formula	expt.	functional	calculated Eg^dir [eV]
CsCl-type SrTe	SrTe (Fm-3m): smallest direct gap 3.6 eV (optical spectroscopy)	PBE0	1.721